post-perovskite MgGeO₃, strontium substitutional on magnesium (Sr(Mg)), site fraction 1/6 / DFT-HSE06 / calculated widest DOS gap near the Fermi level E_F: 4.481 eV / calculated electronic gap between occupied and empty levels: 4.481 eV [experiment: undoped MgGeO3 (Pbca): optical gap = 5.68 eV (polycrystal, 295 K, diffuse reflectance)]
scheelite-type YVO₄ (I4₁/a), bismuth substitutional on yttrium (Bi(Y)), Bi doping level: 12.5% / HISS / calculated widest DOS gap near the Fermi level E_F: 4.616 eV / calculated electronic gap between occupied and empty levels: 4.616 eV [experiment: undoped YVO4 (I41/amd): band gap = 3.5 eV]
CuMoO4 (Cmcm), neutral Mo vacancy, 36-atom cell / HISS / calculated widest DOS gap near the Fermi level E_F: 4.206 eV / calculated electronic gap between occupied and empty levels: 4.206 eV / net spin magnetisation per cell: 10 Bohr magnetons / maximum local spin moment: 0.957 Bohr magnetons
Be1 Cr1 La3 S7 (P6₃), neutral sulfur-site vacancy (V(S)) (site 2 of 3), supercell size: 24 atoms / DFT-HSE06 (remark: not the ground state) / calculated widest DOS gap near the Fermi level E_F: 1.567 eV / calculated electronic gap between occupied and empty levels: 1.567 eV / net spin magnetisation per cell: 8 Bohr magnetons / maximum local spin moment: 3.485 Bohr magnetons
hexagonal Gd2O3 (P-3m1), Se substituting for O (4-fold site), 1 in 18 / DFT-PBEsol / calculated widest DOS gap near the Fermi level E_F: 2.528 eV / calculated electronic gap between occupied and empty levels: 2.528 eV [experiment: undoped Gd2O3 (Ia-3): band gap = 5.4 eV (at an unstated temperature)]
Al2 Ga5 P7 (R3m), neutral gallium-site vacancy (V(Ga)) (site 5 of 5), supercell size: 42 atoms / optB88-vdW / calculated widest DOS gap near the Fermi level E_F: 1.075 eV / calculated electronic gap between occupied and empty levels: 0.000 eV
Mg1 Pb2 S3 (Immm) / DFT-HSE06 / calculated widest DOS gap near the Fermi level E_F: 1.164 eV / calculated electronic gap between occupied and empty levels: 1.164 eV
Hf3 Pt1 S4 Se4 (Cm), neutral sulfur-site vacancy (V(S)) (site 1 of 4), supercell size: 24 atoms / TASK / calculated widest DOS gap near the Fermi level E_F: 1.034 eV / calculated electronic gap between occupied and empty levels: 1.034 eV
Cd1 Hg1 Mg1 Te3 (P-4m2), neutral cadmium-site vacancy (V(Cd)), supercell size: 24 atoms / DD-RSH-CAM (remark: doubtful: the moment doesn't fit the electron count, so bands are partly filled on this k-mesh) / calculated widest DOS gap near the Fermi level E_F: 0.889 eV / calculated electronic gap between occupied and empty levels: 0.000 eV / net spin magnetisation per cell: 0.750 Bohr magnetons / maximum local spin moment: 0.218 Bohr magnetons
Al7 As1 Ga1 P7 (Cm) / DFT-PBEsol / calculated widest DOS gap near the Fermi level E_F: 1.351 eV / calculated electronic gap between occupied and empty levels: 1.351 eV
Al1 As2 Ga3 P2 (P-4m2), zinc substitutional on aluminum (Zn(Al)), site fraction 1/4 / DFT-HSE06 / calculated widest DOS gap near the Fermi level E_F: 1.984 eV / calculated electronic gap between occupied and empty levels: 0.000 eV
La1 Se2 (P2₁/c), tellurium substitutional on selenium (Te(Se)) (next to 1 Se), site fraction 1/16 / r2SCANh / calculated widest DOS gap near the Fermi level E_F: 0.761 eV / calculated electronic gap between occupied and empty levels: 0.761 eV [experiment: La1 Se2 (P21/c): band gap = 1.06 eV (film, optical transmission)]
GdAlO₃ perovskite / B3PW91 / calculated widest DOS gap near the Fermi level E_F: 7.108 eV / calculated electronic gap between occupied and empty levels: 7.108 eV / maximum local spin moment: 6.837 Bohr magnetons [experiment: optical gap = 7.08 eV (host exciton energy), ordered moment = 6.1 μB (for Gd, below 0.83 of the Néel temperature, neutron diffraction)]
α-Li₂O, potassium substitutional on lithium (K(Li)), site fraction 1/32 / DFT-r2SCAN / calculated widest DOS gap near the Fermi level E_F: 5.712 eV / calculated electronic gap between occupied and empty levels: 5.712 eV [experiment: undoped Li2O (Fm-3m): band gap = 8.0 eV (single crystal)]
Ba1 In2 Te4 (Cccm) / r2SCANh / calculated widest DOS gap near the Fermi level E_F: 1.801 eV / calculated electronic gap between occupied and empty levels: 1.801 eV
sulvanite-type Cu₃VSe₄, zinc substitutional on copper (Zn(Cu)), site fraction 1/12 / r2SCAN+rVV10 / calculated widest DOS gap near the Fermi level E_F: 0.319 eV / calculated electronic gap between occupied and empty levels: 0.083 eV
RbGaBiH (P3m1) / DFT-HSE06 / calculated widest DOS gap near the Fermi level E_F: 0.289 eV / calculated electronic gap between occupied and empty levels: 0.289 eV
calcite-type FeBO3 (R-3c), neutral O vacancy, 40-atom cell / DFT-HSE06 / calculated widest DOS gap near the Fermi level E_F: 0.837 eV / calculated electronic gap between occupied and empty levels: 0.371 eV / net spin magnetisation per cell: 0.000 Bohr magnetons / maximum local spin moment: 4.234 Bohr magnetons
NpO2 (Fm-3m), La substituting for Np, 1 in 8 / DFT-r2SCAN / calculated widest DOS gap near the Fermi level E_F: 0.726 eV / calculated electronic gap between occupied and empty levels: 0.000 eV [experiment: NpO2 (Fm-3m): optical gap = 2.85 eV (give or take 0.1, at room temperature, by optical absorption, on an epitaxial film)]
BaSr2GaO4F (I4/mcm), Pb substituting for Ga, 1 in 4 / DFT-HSE06 / calculated widest DOS gap near the Fermi level E_F: 2.096 eV / calculated electronic gap between occupied and empty levels: 1.446 eV / net spin magnetisation per cell: 1 Bohr magnetons / maximum local spin moment: 0.171 Bohr magnetons
Ga2Se2Te (Cc), neutral Te-on-Ga antisite (next to 3 Se and 1 Te), 40-atom cell / DFT-HSE06 (remark: doubtful) / calculated widest DOS gap near the Fermi level E_F: 0.826 eV
CaMg2PBi (P3m1), neutral Mg-on-Ca antisite, 45-atom cell / DFT-PBEsol / calculated widest DOS gap near the Fermi level E_F: 0.352 eV / calculated electronic gap between occupied and empty levels: 0.352 eV
Ge1 Pt1 S2 Se1 (C2/m), phosphorus substitutional on sulfur (P(S)) (2-fold site), P doping level: 8.33% / r2SCAN+rVV10 / calculated widest DOS gap near the Fermi level E_F: 0.510 eV / calculated electronic gap between occupied and empty levels: 0.510 eV
Au1 Ga1 Se2 (P4₂/m), arsenic substitutional on selenium (As(Se)), site fraction 1/16 / HISS (remark: doubtful) / calculated widest DOS gap near the Fermi level E_F: 1.842 eV